Simulation summary

Mn9Fe4Ga11 in Cmmm by DFT-r2SCAN (remark: the magnetic order is undecided) → net moment 0.2 μB/atom
ScNi3Si2 in C2/m, #12 by DFT-r2SCAN → calculated band gap 0.0 eV
Mg5P8 in C2/m, #12 by DFT-r2SCAN → energy of formation -0.5 eV/atom
V2CrCo3Ga2 in Pn-3m, #224 by DFT-r2SCAN → density 8.19 g/cm³, energy above competing phases 25 meV/atom, cohesive energy 4.34 eV/atom, states at Fermi level 0.31 per eV per atom
V5Ge2B in I4/mcm, #140 by DFT-r2SCAN → shear modulus 124 GPa, Young's modulus 309 GPa
SrV4O9 in P4/n, #85 by DFT-HSE06 → volume 14 Å³/atom; vs measured: volume = 13.19 Å³/atom (diffraction)
α-TeO2 in P41212 by DFT-r2SCAN → density 5.86 g/cm³, energy above competing phases -63 meV/atom, cohesive energy 3.71 eV/atom; vs measured: density = 6.018 g/cm³ (paratellurite, 298 K, X-ray diffraction), cohesive energy = 3.57 eV per atom (heats of formation)
Mn2O(BO3) in P21/c by r2SCAN+U → bulk modulus 139 GPa